{"formula": "monoclinic Li3AsSSe3", "sg": "Cm", "xc": "PBEsol", "cell volume per atom [Å3/atom]": 22.4}
{"formula": "rhombohedral Sc2SiO", "sg": "R-3m", "xc": "SCAN+rVV10", "cell volume per atom [Å3/atom]": 14.6}
{"formula": "trigonal Al2CuRu3", "sg": "P3m1", "xc": "mBEEF", "cell volume per atom [Å3/atom]": 13.3}
{"formula": "trigonal Bi4In2CuNi", "sg": "P3m1", "xc": "PET-OMat-S (machine-learned potential)", "cell volume per atom [Å3/atom]": 26.6}
{"formula": "L10 RhV", "case": "+2% [100] uniaxial strain", "xc": "HSE06", "cell volume per atom [Å3/atom]": 13.3, "expt.": "unstrained RhV (P4/mmm): volume 13.58 Å³/atom (diffraction)"}
{"formula": "beta-Si3N4", "sg": "P63/m", "case": "-2.4% [0001] uniaxial strain", "xc": "GFN1-xTB (tight binding)", "cell volume per atom [Å3/atom]": 11.2, "expt.": "unstrained Si3N4 (P63/m): volume 10.40 Å³/atom (295 K, diffraction)"}
{"formula": "Ag5Li3", "sg": "P4/mmm", "case": "at 6 GPa", "xc": "PET-MAD-S 1.6 (machine-learned potential)", "cell volume per atom [Å3/atom]": 15.6}
{"formula": "Nb2TaVSi4Sb4", "sg": "I4mm", "xc": "r2SCAN", "cell volume per atom [Å3/atom]": 17.8}